* Li2MgHgSb2 (lithium magnesium mercury antimonide) (space group P-4m2): PET-OMAD-S (machine-learned potential) bulk modulus B_0 38 GPa
* ZnSbSe2S (space group P-1): rVV10 mean atomic volume 25.4 Å³/atom
* Co2ZnGe2 (cobalt zinc germanide) (space group P-3m1), on the lattice of Co2SiGe2: r²SCAN (remark: without LO-TO splitting) highest-frequency Γ mode without LO–TO splitting 289 cm^-1
* BeCd3Te4 (space group Amm2): HSE06 mean atomic volume 31.8 Å³/atom
* VPdSi2 (vanadium palladium silicide) (space group P4/mmm): PET-OMAD-S (machine-learned potential) E_f -0.40 eV per atom
* AlGa2NP2 (space group I-4m2), -3% uniaxial strain along [001]: MS-PBEl E(ε) − E(0) 5.792 meV atom⁻¹, applied uniaxial stress (σ > 0 for tension) -3.634 GPa
* GeSe (space group P3m1): LDA mean atomic volume 23.5 Å³/atom [experiment: GeSe (Pnma): volume 22.57 Å³/atom (diffraction)]
* PdSn intermetallic (space group Cmcm): HSE06 lowest q = 0 optical phonon frequency ν_opt (minus sign if imaginary) 64.69 cm^-1